Crystal	Space group	Functional	Atomic volume [Å3/atom]	measured
BaCa3Sb2O	I4mm	r2SCAN	28.6	-
RbNpCuS3	Cmcm	PBEsol	23.6	volume 24.26 Å³/atom (100 K, diffraction)
Ti4GaC2S	P-6m2	PBEsol	12.7	-
Pt2Pd3Cu	P4/mmm	EAM (force field)	14.3	-
BaAgZn2	R-3m	r2SCAN+SOC	25.6	-
tetragonal CrB	-	SevenNet-l3i5 (machine-learned potential)	8.4	CrB (Cmcm): volume 8.55 Å³/atom (diffraction)
Pt5CdSi	P4/mmm	PET-OMat-S (machine-learned potential)	16.3	-
La8Te11S	C2	PBEsol	38.8	-
Ti6CuTe2	P-62m	SG4	17.1	-
Ni7Cu5	Pmm2	MACE-MPA-0 (machine-learned potential)	11.3	-
Sc6IrAs2	P-62m	r2SCAN	20.2	-
Ir4MgZnAl2	I4/mmm	MACE-MPA-0 (machine-learned potential)	14.0	-